Computed values

MgHfO3 (space group I4/mcm) by DFT (LDA) (remark: without LO-TO splitting) => maximum zone-center phonon frequency (no LO-TO splitting) 935 cm-1
Hf2SiN4 (space group I-42d, no. 122) by PET-OMAD-S+D3(BJ) (machine-learned potential) (remark: without LO-TO splitting) => maximum zone-center phonon frequency (no LO-TO splitting) 857 cm-1
SnSi2Ge3 (space group P3m1, no. 156) by PET-OMat-S (machine-learned potential) (remark: without LO-TO splitting) => maximum zone-center phonon frequency (no LO-TO splitting) 377 cm-1
lithium metathiogermanate (Li2GeS3) (space group Cc, no. 9) by SevenNet-0 (machine-learned potential) (remark: without LO-TO splitting) => maximum zone-center phonon frequency (no LO-TO splitting) 396 cm-1
TiBi2PbO6 (space group R3, no. 146) by DFT-PBEsol (remark: without LO-TO splitting) => maximum zone-center phonon frequency (no LO-TO splitting) 604 cm-1
ZrTiS4 (space group P-3m1) by SevenNet-0+D3(BJ) (machine-learned potential) (remark: without LO-TO splitting) => maximum zone-center phonon frequency (no LO-TO splitting) 337 cm-1
AgCrSe2 (space group R3m) by DFT-PBE (remark: without LO-TO splitting) => maximum zone-center phonon frequency (no LO-TO splitting) 264 cm-1 [experiment: highest zone-centre phonon 263.7 cm⁻¹ (single crystal, in the basal plane, 14 K, infrared reflectivity)]
HgCdSSe (space group P3m1, no. 156), (0001) biaxial strain, ε_∥ = -3%, ε_⊥ = 0 by PET-OMAD-S (machine-learned potential) (remark: without LO-TO splitting) => maximum zone-center phonon frequency (no LO-TO splitting) 282 cm-1